DFT results

According to r2SCAN, Ca3Ta3WN8 (calcium tantalum tungsten nitride) in R-3m has a lattice constant a of 6.204 Å and a lattice constant c of 16.84 Å.
According to PET-MAD-S 1.6 (machine-learned potential), neutral Ge on the Si site (GeSi) (next to 2 Ge, 4 Mo, 4 Ru and 4 Si) in Mo2Ru3Si3Ge2 in P2/m (30-site supercell, all Δμ = 0 relative to the elemental phases) has a formation energy of 0.62 eV.
According to r2SCAN, Cs4TeHI in I4mm has a lowest optical phonon at the zone centre (negative if imaginary) of 25.52 cm⁻¹.
At the OFR2 level, intermetallic CaGaSn in P63/mmc shows a density of states within about 0.4 eV of the Fermi level of 0.172 states/eV per atom.
At the r2SCAN level, intermetallic Ta3Nb5 in Im-3m shows a density of 11.59 g/cm³, a mean distance to the nearest neighbour of 2.862 Å, a lattice constant a of 6.609 Å and a mean distance from Nb to its 8 nearest neighbours of 2.862 Å.
According to HSE06, intermetallic Nb5Mo4Ru in P4/mmm has a theoretical band gap of 0.00 eV.
At the HISS level, a (11-20) slab of Hf3O (hafnium oxide) in P6322 (11.0 Å thick) (remark: doubtful: it includes the strain energy of another functional's geometry) shows a surface energy of 2.79 J/m².
At the r2SCAN level, P substituting for S (site 1 of 4) in Zn7S4Se3 in R3m (8.33% P) shows a theoretical widest gap near the Fermi level of 2.050 eV and a theoretical gap between filled and empty levels of 0.000 eV.
At the rVV10 level, a neutral vacancy on the In sublattice (VIn) in InSb3S6 in Cmc21 (simulation box of 40 atoms) shows a mean outward shift of the defect site's first shell of neighbours of -0.138 Å and a largest shift of a host atom of 0.887 Å.
At the HSE06 level, a (110) slab of Y4CN in Imma (5.0 Å thick) shows a density of states within about 0.2 eV of the Fermi level of 0.514 states/eV per atom.
At the rVV10 level, a neutral Se vacancy (site 8 of 8) in Ta3WSe8 in Cm (36-atom cell) shows a density of states within about 0.4 eV of the Fermi level of 0.384 states/eV per atom.
At the B1WC level, Ti-site In (InTi) in Ruddlesden–Popper Sr3Ti2O7 in I4/mmm (1/8 substitution) (remark: doubtful: the moment doesn't fit the electron count, so bands are partly filled on this k-mesh) shows a theoretical widest gap near the Fermi level of 2.619 eV, a theoretical gap between filled and empty levels of 0.000 eV, a net spin moment of the cell of 0.500 μB and a largest spin moment on one atom of 0.096 μB. Experiment gives undoped Sr3Ti2O7 (I4/mmm) a band gap of 3.22 eV (powder, photoelectrochemical photocurrent spectrum).